Hg<sub>4</sub>PbSeTe<sub>4</sub> [Imm2] was studied in DFT (PBEsol), where its atomic volume equals 35.4 Å^3/atom. In experiments on SrO (Fm-3m) at ambient pressure, the electron mass is 0.77 m_e (polaron, Hall mobility). Within TASK, B2 strontium oxide (at 5 GPa) is found to have a CBM effective mass of 0.52 m₀. In<sub>7</sub>NAs<sub>6</sub> [R3m] (-1.6% (0001) biaxial strain) was studied in r2SCAN meta-GGA, where its lattice strain Δd/d<sub>0</sub> of the (0001) planes equals 0.962 %. Experimentally, V5B6 (Cmmm) has a = 2.974 Å (quoted experiment, on the paper's own axes). Within r2SCAN meta-GGA, V<sub>5</sub>B<sub>6</sub> [Cmmm] is found to have a length of lattice vector a of 2.967 angstrom, a unit cell dimension b of 21.15 angstrom, a c-axis lattice parameter of 3.034 angstrom, a calculated density of 5.576 g/cm^3, an average nearest-neighbor distance of 1.974 angstrom and a smallest first-neighbour distance of vanadium of 2.208 angstrom. Within SCAN, AcLi<sub>2</sub>NaP<sub>2</sub> [P-3m1] is found to have an absorption edge at α = 10 μm⁻¹ of 1.825 eV, a reflectivity at 589 nm of 32.05 %, a refractive index n (λ = 589 nm) of 3.440, an extinction coefficient κ (λ = 589 nm) of 0.731, a refractive index n (λ = 193 nm) of 1.383 and an extinction coefficient κ (λ = 193 nm) of 2.474. Cu<sub>3</sub>MnTe<sub>4</sub> [P-42m] (constrained to the MnFe<sub>3</sub>Te<sub>4</sub> lattice) was studied in r2SCAN meta-GGA, where its DOS near E<sub>F</sub> (about ±0.2 eV) equals 0.652 states/eV per atom, its spin polarisation in the vicinity of the Fermi level equals 22.01 %, its maximum atom-resolved spin moment equals 3.761 Bohr magnetons and its element-resolved orbital moment for the most magnetic element equals 0.064 Bohr magnetons. Within HSE06 hybrid DFT, W<sub>3</sub>Si<sub>2</sub> [P4/mbm] is found to have an atomic volume of 14.2 Å^3/atom. Within LDA (VWN), La<sub>5</sub>As<sub>4</sub>Bi [I4/mmm] is found to have a DOS near E<sub>F</sub> (about ±0.2 eV) of 0.093 states/eV per atom. Within DFT (PBEsol), ordered MgSe<sub>0.2</sub>Te<sub>0.8</sub> [I-4] is found to have a compression modulus of 38 GPa. Ge<sub>2</sub>SiC [R3m] was studied in HSE06 hybrid DFT, where its DOS near E<sub>F</sub> (about ±0.2 eV) equals 0.094 states/eV per atom. KRb5Cu2Br4 [C2/m] (on the lattice of KRb5Au2Br4) was studied in HSE06 hybrid DFT, where its average nearest-neighbor distance equals 3.442 angstrom and its mean distance between the copper site and the 6 closest atoms equals 3.538 angstrom. In experiments on In0.5Al0.5P (zincblende random alloy, F-43m), the smallest direct gap is 2.6 eV (film, low-temperature optical absorption). ordered In<sub>0.5</sub>Al<sub>0.5</sub>P [P-4m2] (+1% uniaxial deformation along [001]) was studied in r2SCAN meta-GGA, where its theoretical E<sub>g</sub> (direct) equals 2.147 eV. MgBi2Te4 [R-3m] was studied in optB88-vdW, where its atomic volume equals 33.2 Å^3/atom. MoSrPO<sub>2</sub> [P4/mmm] (at 12 GPa) was studied in PET-MAD-S 1.6 (machine-learned potential), where its atomic volume equals 14.6 Å^3/atom. Within r2SCAN meta-GGA, LuYSi<sub>2</sub> [Amm2] is found to have a S-wave velocity of the polycrystalline material of 3.319 km s⁻¹ and a Debye temperature from elastic constants of 397.1 K. TaTiScO<sub>6</sub> [P-31c] was studied in DFT (PBEsol), where its atomic volume equals 11.3 Å^3/atom. NaKRbP [P6<sub>3</sub>mc] was studied in DFT-LDA, where its atomic volume equals 29.4 Å^3/atom. Within HSE06 hybrid DFT, Zn<sub>5</sub>PbS<sub>6</sub> [P3m1] is found to have a theoretical E<sub>gap</sub> of 1.28 eV. Within DFT (PBEsol), AgAlSiTe4 [I-4] (+1.6% uniaxial strain along [001]) is found to have an atomic volume of 29.7 Å^3/atom. potassium oxopentachloromolybdate(V) [I4mm] was studied in r2SCAN meta-GGA, where its theoretical E<sub>gap</sub> equals 1.40 eV. SnGe<sub>8</sub>Si<sub>3</sub> [P3m1] was studied in r2SCAN meta-GGA, where its atomic volume equals 23.0 Å^3/atom. Within SevenNet-l3i5 (machine-learned potential), Sn<sub>2</sub>Cu<sub>5</sub>Ni [Pmm2] is found to have a lowest Γ-point phonon frequency excluding acoustic modes (imaginary reported as negative) of 73.11 cm⁻¹. H<sub>8</sub>N<sub>2</sub>ClF [F-43m] (at 5 GPa) was studied in DD-PBE0, where its theoretical E<sub>gap</sub> equals 9.69 eV. Within PET-OMat-S (machine-learned potential), AlPd<sub>4</sub>La [Cmmm] is found to have a G<sub>Hill</sub> of 41.59 GPa, an isotropic Young's modulus in the Voigt–Reuss–Hill (VRH) scheme of 111.7 GPa, a Poisson's ratio from the Hill-averaged bulk and shear moduli of 0.342, a longitudinal wave speed c<sub>L</sub> in a polycrystal of 4.432 km s⁻¹, a S-wave velocity of the polycrystalline material of 2.170 km s⁻¹ and a Debye temperature from elastic constants of 274.1 K. PuNaKCl<sub>6</sub> [Cm] (+3% (001) biaxial strain) was studied in HSE06 hybrid DFT, where its maximum atom-resolved spin moment equals 4.246 Bohr magnetons. Within DFT-LDA, ordered Hf<sub>0.5</sub>Ti<sub>2.5</sub>Si<sub>2</sub> [P4/m] is found to have a DOS near E<sub>F</sub> (about ±0.2 eV) of 0.812 states/eV per atom. Ag2GaBSe4 [I-42m] was studied in DFT (PBEsol), where its total energy with respect to the I-4-ordered phase equals 62.56 meV atom⁻¹. Within mBEEF, NdNiAl2 [Cmcm] is found to have a DOS near E<sub>F</sub> (about ±0.2 eV) of 0.848 states/eV per atom, a spin polarisation in the vicinity of the Fermi level of 33.76 % and a maximum atom-resolved spin moment of 3.044 Bohr magnetons. Within r2SCAN meta-GGA, SnAg<sub>2</sub>Se<sub>3</sub> [Cmc2<sub>1</sub>] is found to have a maximum first-shell bond length around silver of 2.696 angstrom. Na<sub>2</sub>SiMoN<sub>4</sub> [I-4] (+4.5% (001) biaxial strain) was studied in r2SCAN meta-GGA, where its atomic volume equals 14.0 Å^3/atom. Cs2MgH4 [I4/mmm] was studied in DFT-LDA, where its enthalpy of formation equals -0.40 eV per atom. Within DFT (PBEsol), SnCdCu<sub>2</sub>S<sub>2</sub>Se<sub>2</sub> [P1] (P1 ordering, 50% unlike pairs) is found to have an atomic volume of 22.3 Å^3/atom.